Crystal, Space group, Case, Theory, Remark, Result, expt.
LuNi2B2C, I4/mmm, -, PBE0, -, isotropic shear modulus 75.0 GPa; orientation-averaged Young's modulus 200 GPa; isotropic Poisson's ratio 0.334; C11 289 GPa; C12 158 GPa; C13 160 GPa, "C11 = 293.9 GPa (77 K, ultrasonic phase method), C12 = 163.4 GPa (77 K, ultrasonic phase method)"
calcite-type ZnCO3, -, -, BEEF-vdW, -, isotropic shear modulus 45.6 GPa; orientation-averaged Young's modulus 120 GPa; isotropic Poisson's ratio 0.311; C11 211 GPa; C12 96.3 GPa; C13 59.3 GPa, -
Bi2Mo2O9, P21/c, -, BLYP, "of the electrons alone, at long wavelengths", refractive index (RI) 2.22; birefringence 0.0301, -
Re2C, P63/mmc, -, rev-vdW-DF2, -, cell volume per atom 11.6 Å3/atom, -
GaN, -, -, RPBE, "of the electrons alone, at long wavelengths", refractive index (RI) 2.47; birefringence 0.0387, "refractive index = 2.33 (hexagonal, at 1240 nm, at 1 eV)"
corundum-type V2O3, R-3c, -, r2SCAN, -, compression modulus 198 GPa, "bulk modulus = 175 GPa (karelianite, corundum type, 300 K)"
ilmenite FeTiO3, R-3, on the r2SCAN+U structure, r²SCAN0, -, computed band-gap energy 3.47 eV, -
rutile ZnF2, P42/mnm, -, optB88-vdW, -, E_f -2.48 eV atom⁻¹, "formation enthalpy = -764.4 kJ/mol, or -2.641 eV/atom (298 K, fluorine bomb calorimetry)"
marcasite-type OsP2, Pnnm, -, PBE+D3, -, lattice constant a 5.093 Å; lattice parameter b 5.890 Å; c 2.911 Å, "a = 5.084, b = 5.874, c = 2.904 Å (120 K, diffraction, on the paper's own axes)"
skutterudite CoSb3, -, -, r²SCAN0, -, computed smallest valence-to-conduction band separation at the same k-point 1.57 eV, "band gap = 0.04 eV (from Shubnikov-de Haas data, p-type)"
orthoferrite SmFeO3, Pnma, -, optB86b-vdW, in its own antiferromagnetic order; 4f moments left out, net spin moment 0.00 Bohr magnetons per atom, "saturation moment per atom = 0.0082 μB (orthoferrite, in a saturating field, weak ferromagnetic moment of canted antiferromagnet)"
GdCd4O(BO3)3, Cm, -, BEEF-vdW, -, "lattice constant a 8.055 Å; lattice parameter b 16.006 Å; c 3.579 Å; ∠(a, c) 100.31 deg", -
PbCrO4, P21/c, -, SCAN, -, compression modulus 51 GPa, "bulk modulus = 57 GPa (powder, 295 K, X-ray diffraction in a diamond cell)"
CsCl-type ZrIr, -, -, r²SCAN+rVV10, -, cell volume per atom 17.7 Å3/atom, volume = 18.26 Å³/atom (diffraction)
CsTa3O6(SeO3)2, P-3m1, based on the r2SCAN crystal structure, B3LYP, -, computed smallest valence-to-conduction band separation at the same k-point 4.51 eV, -
K2Si4O9, P63/m, -, rev-vdW-DF2, -, E_f -2.75 eV atom⁻¹, "K2Si4O9 (β): formation enthalpy = -4330.4 kJ/mol, or -2.9921 eV/atom (298 K)"